At the MACE-MPA-0 (machine-learned potential) level, triclinic Si3GeN4SeO (P1, No. 1) (P1 atomic arrangement with 54% mixed pairs) shows an atomic volume of 13.9 Å³ per atom.
According to SevenNet-l3i5 (machine-learned potential), BaB3C5 (Amm2) has a formation energy from the elements of -0.03 eV per atom.
At the rev-vdW-DF2 level, LiPO2 (P4mm) (remark: without LO-TO splitting) shows a highest Γ-point phonon frequency of 587 cm⁻¹.
At the MACE-MPA-0 (machine-learned potential) level, hexagonal MoWN2 (P6_3/mmc, No. 194) shows a VRH shear modulus G of 228.7 GPa, an E_VRH of 589.2 GPa, an elastic constant C11 of 749.7 GPa, an elastic constant C12 of 353.6 GPa, an elastic constant C13 of 252.3 GPa and an elastic constant C33 of 959.8 GPa.
At the PW91 level, monoclinic Sn2SSe (C2/m, No. 12) shows a formation energy from the elements of -0.54 eV per atom.
At the PBEsol level, rhombohedral TaVCSi (R3m, No. 160) (under 10 GPa pressure) shows an atomic volume of 12.1 Å³ per atom.
According to LAK, Co3PtSi4 (R3) (remark: doubtful: it includes the strain energy of another functional's geometry) has a formation energy from the elements of -0.21 eV per atom.
According to PBE, rhombohedral SnTiPbSrO6 (R3m, No. 160) (uniaxial [0001] strain of -0.75%) has an average transverse strain of 0.183 %.
According to MACE-MPA-0 (machine-learned potential), L12 Zn3Ti has a B0 of 118 GPa.
According to r²SCAN, rhombohedral Al2Se3 (R3, No. 146) (+1.5% isotropic strain within the (0001) plane) has an atomic volume of 25.6 Å³ per atom. Experimentally, unstrained Al2Se3 (Cc) has a volume of 24.63 Å³/atom (diffraction).
At the PBE level, AlNbO4 (Cmmm) shows a mh* (harmonic average over directions) of 1.730 m0, a VRH shear modulus G of 109.8 GPa, an E_VRH of 279.0 GPa, an isotropic Poisson ratio (VRH) of 0.270 and a longitudinal acoustic velocity (polycrystalline average) of 8.533 km s⁻¹.
At the PBEsol level, hexagonal MoZrLi2O4 (P-6m2, No. 187) (-1.5% isotropic strain within the (0001) plane) shows a DOS within ~0.2 eV of EF of 0.596 states/eV per atom and an elastic strain energy of 5.413 meV per atom.
At the PBEsol level, cubic CuAl (Pm-3m, No. 221) shows a crystallographic density Dx of 5.808 g/cm3, an average nearest-neighbour interatomic distance of 2.562 angstrom, a lattice constant a of 2.958 angstrom and a minimum Cu–neighbor distance d_min of 2.562 angstrom. In the lab, CuAl (body-centered orthorhombic) shows a density of 5.13 g/cm³.
According to PET-OMAD-S (machine-learned potential), rhombohedral CSi3 (R-3m, No. 166) (remark: without LO-TO splitting) has a highest Γ-point phonon frequency of 639 cm⁻¹.
According to PBE, Zr3Co2Ni2Si5 (Pmm2) (on the lattice of Ti3Co2Ni2Si5) has a DOS within ~0.4 eV of EF of 0.347 states/eV per atom.
At the PBEsol level, SnGe (I-4m2) (+3.6% uniaxial strain along [110]) (remark: doubtful) shows an elastic strain energy of 9.307 meV per atom.
At the PBE level, triclinic WCuO4 (P-1, No. 2) (biaxially strained by +3% in the (010) plane, cell otherwise fixed) shows a maximum atom-resolved spin moment of 0.608 μ_B, an elastic strain energy of 12.93 meV per atom and an average in-plane stress (tensile positive) of 5.799 GPa. When unstrained WCuO4 (triclinic cuproscheelite, P-1) is measured, the ordered moment is 0.67 μB (for Cu).
According to GW (G₀W₀@PBE), AlSb (F-43m) (-0.5% uniaxial strain along [111]) (remark: doubtful: the k-points may have missed a band edge, or a crossing of bands) has a calculated band gap of 1.67 eV. Experiment gives unstrained AlSb (zincblende, F-43m) a band gap of 1.65 eV.
According to PBE, monoclinic GeSn5N8 (Pm, No. 6) has a formation energy from the elements of 0.33 eV per atom.
According to PBEsol, rhombohedral InAuO2 (R-3m, No. 166) has an atomic volume of 14.7 Å³ per atom.
At the PET-OMat-S (machine-learned potential) level, moissanite-6H (SiC) (input structure: variant 1 in space group P63mc) shows a formation energy from the elements of -0.26 eV per atom. As measured, it has a formation enthalpy of -65.2 kJ/mol (6H, 298 K).
At the revPBE level, orthorhombic Zn3Mn2VTi2 (Amm2, No. 38) (remark: doubtful: it includes the strain energy of another functional's geometry) shows a formation energy from the elements of -0.06 eV per atom.
At the PBEsol level, trigonal MoTiN2 (P-3m1, No. 164) (remark: without LO-TO splitting) shows a highest Γ-point phonon frequency of 623 cm⁻¹.
According to r2SCAN+rVV10, hexagonal SnMo3Se8 (P-6m2, No. 187) has an atomic volume of 21.9 Å³ per atom.
According to PET-OMat-S (machine-learned potential), InScN2 (R3m) has an atomic volume of 15.4 Å³ per atom.
At the WC level, cubic TiAs (Fm-3m, No. 225) (-3% isotropic strain within the (001) plane) shows an atomic volume of 15.9 Å³ per atom.
According to PBEsol, LaPrZn6Si4 (P6/mmm) (-2.4% biaxial strain in the (0001) plane) has a lattice constant a of 5.329 angstrom, a cell length c of 8.225 angstrom, a crystallographic density Dx of 6.440 g/cm3, an average nearest-neighbour interatomic distance of 2.647 angstrom, a shortest Zn–neighbor distance in the first coordination shell of 2.556 angstrom and a d_max from Zn to its first coordination shell of 2.664 angstrom.
According to PBEsol, tetragonal BiNaF2Br2 (P4mm, No. 99) (+1% isotropic strain within the (001) plane) has an elastic strain energy of 0.788 meV per atom and an average in-plane stress (tensile positive) of 0.682 GPa.
At the r²SCAN level, cubic Ir3Cr (Pm-3m, No. 221) shows an atomic volume of 13.9 Å³ per atom.
At the PBE level, ScGaTa2O8 (Imm2) (at 7.5 GPa) shows a lattice constant a of 6.599 angstrom, a unit-cell parameter b of 6.661 angstrom, a cell length c of 6.176 angstrom, a crystallographic density Dx of 7.396 g/cm3, an average nearest-neighbour interatomic distance of 1.969 angstrom and a shortest Ta–neighbor distance in the first coordination shell of 1.929 angstrom.
According to PBEsol, tetragonal Al3GaN4 (P-4m2, No. 115) (-1.2% isotropic strain within the (110) plane) has an atomic volume of 10.6 Å³ per atom.
At the PBE level, monoclinic NbTaS5 (Pm, No. 6) shows an atomic volume of 24.8 Å³ per atom.